Computed values

Within LDA, ZrPCl [P3m1, No. 156] (biaxially strained by -1.2% in the (0001) plane) is found to have an energy relative to the unstrained cell of 2.685 meV/atom and a mean in-plane stress, positive in tension of -1.662 GPa.
Measurements on unstrained MgTe (P63mc) find a volume of 33.00 Å³/atom (diffraction). Within r2SCAN+D3(BJ)+SOC, MgTe [Fm-3m] (+2% uniaxial strain along [111]) is found to have a volume of 26.0 Å³/atom.
Within vdW-DF-cx, the lead zinc sulfide PbZnS₂ [R3m, No. 160] is found to have a computed smallest direct gap of 1.554 eV.
SbNbAs2Cl2 [P-6m2] was studied in PBE+D3(BJ), where its volume equals 21.1 Å³/atom.
Within MACE-MPA-0 (machine-learned potential), Ga2AlPAs2 [P3m1] (+0.75% biaxial strain in the (11-20) plane) is found to have a volume of 22.8 Å³/atom.
the calcium indium oxide Ca₂In₂O₅ [I4/mmm, No. 139] was studied in PBEsol, where its density equals 4.854 g/cm³, its mean distance to the nearest neighbour equals 2.202 Å, its lattice constant a equals 5.880 Å, its lattice constant c equals 7.715 Å and its shortest distance from In to another atom equals 1.945 Å.
Within PBEsol, a 2D slab of copper fluoride CuF₂ (in-plane εxx = εyy = -1.2%) is found to have a magnetic moment of 0.00 μB/atom.
Within LDA, the silver sodium sulfide Ag₃NaS₂ [Ibam, No. 72] is found to have a hole mass (harmonic mean over directions) of 0.420 m_e.
the strontium titanium ruthenium oxide Sr₂TiRuO₆ [I4/m, No. 87] was studied in LDA, where its magnetic moment equals 0.18 μB/atom.
Within PBE, Mn₂Sc₂N₃Cl₃ [P6̄m2, No. 187] is found to have a density of 3.572 g/cm³, a mean distance to the nearest neighbour of 2.200 Å, a lattice constant a of 3.577 Å, a lattice constant c of 14.61 Å and a mean distance from the Sc site to its 3 nearest neighbours of 2.183 Å.
Within r2SCAN, H₂Mg₂SiO₅ [Imm2, No. 44] (biaxially strained by +2% in the (001) plane) is found to have a lattice constant a of 8.639 Å, a lattice constant b of 10.94 Å, a lattice constant c of 4.965 Å, a density of 2.246 g/cm³, a mean distance to the nearest neighbour of 1.467 Å and a shortest distance from Si to its first shell of neighbours of 1.621 Å.
Within AM05, vacancy-ordered double perovskite Rb2SnCl6 [Fm-3m] (-1.5% uniaxial strain along [110]) (remark: doubtful) is found to have a hole mass (harmonic mean over directions) of 1.617 m_e.